Calculated properties

Task: estimate the RPBE result for Nb₃NiSe₆ (P6₃22) (remark: not the ground state).
Answer: net magnetic moment μ 0.14 μ_B/atom

Task: estimate the AM05 result for Ba₂YTaF₁₂ (C222) (uniaxially strained by +2% along [010], zero transverse strain) (remark: doubtful).
Answer: me* 7.41 mₑ

Q: What does r²SCAN give for TiVFe₂ (P4/mmm) (+2% (001) biaxial strain) (remark: doubtful)?
A: The net magnetic moment μ is 0.22 μ_B/atom.

Task: estimate the GGA-PBE result for BN (P6̄m2) (remark: doubtful: it includes the strain energy of another functional's geometry).
Answer: total energy with respect to the P63/mmc structure 2584 meV/atom

Task: estimate the PET-OMat-S (machine-learned potential) result for PtPdSi2 (P21/m) (-1.2% uniaxial strain along [001]).
Answer: E_strained − E_unstrained 1.066 meV/atom and uniaxial stress (tension positive) -1.924 GPa

Task: estimate the GGA-PBE result for rock-salt TiN (Fm-3m) (remark: without LO-TO splitting).
Answer: highest Γ-point phonon frequency 506 1/cm

Task: estimate the HSE result for SiO₂ (C2/c) (-2.25% biaxial (001) strain at constant perpendicular cell length).
Answer: calculated smallest valence-to-conduction band gap at the same k-point 7.459 eV
Experimentally, unstrained SiO2 (P42/mnm) has an optical gap of 8.75 eV (single crystal, 290 K, optical absorption threshold).

Q: What does RPBE give for MnZn (Pm3̄m) (remark: doubtful)?
A: The V/N is 14.7 Å³ per atom.
When it is measured, the volume is 14.47 Å³/atom (diffraction).

Task: estimate the PET-OMat-S (machine-learned potential) result for TaWGe₂Si₂ (C2).
Answer: lowest q = 0 optical phonon frequency ν_opt (minus sign if imaginary) 111.9 1/cm

Q: What does GGA-PBEsol give for SnSi₁₁ (C222) (+1.5% biaxial (001) strain at constant perpendicular cell length)?
A: The electronic density of states near the Fermi level (within about 0.4 eV) is 0.370 states/eV per atom and the mean biaxial stress (tension positive) is 3.625 GPa.

Q: What does LDA give for CuSnO₂ (P4mm)?
A: The electronic density of states near the Fermi level (within about 0.2 eV) is 0.375 states/eV per atom and the average electron speed at the Fermi level is 3.771 10⁵ m/s.

Q: What does LDA give for CoNi₄Si₁₀ (Immm) (-2.4% (001) biaxial strain)?
A: The electronic density of states near the Fermi level (within about 0.4 eV) is 0.212 states/eV per atom.